DFT results

We ran CHGNet 0.3.0 (machine-learned potential) on AlMn2O4 in Imma (+1% biaxial strain parallel to (001)) and found that its V/N is 11.1 A^3/atom.
We ran r2SCAN on CdRbSb in P4/nmm (+2.4% biaxial strain parallel to (001)) and found that its V/N is 35.5 A^3/atom.
We ran PBE+U on Mo2MnKO8 in C2/m and found that its V/N is 17.6 A^3/atom.
We ran PBE on Fe2GeSi in P2_1 and found that its V/N is 11.9 A^3/atom.
When PtNi in P-3m1 is calculated with LAK (remark: doubtful), the V/N is 14.3 A^3/atom.
We ran MACE-MPA-0 (machine-learned potential) on SnTiBa2O6 in P4/mmm (+2% biaxial strain parallel to (110)) and found that its V/N is 14.2 A^3/atom.
When GaMoAs in I4mm (-1.6% biaxial strain parallel to (110)) is calculated with PBEsol, the V/N is 14.5 A^3/atom.
We ran PBEsol on Sn in Fm-3m and found that its V/N is 26.5 A^3/atom. Experiment gives Sn (I41/amd) a volume of 27.06 Å³/atom (298 K, diffraction).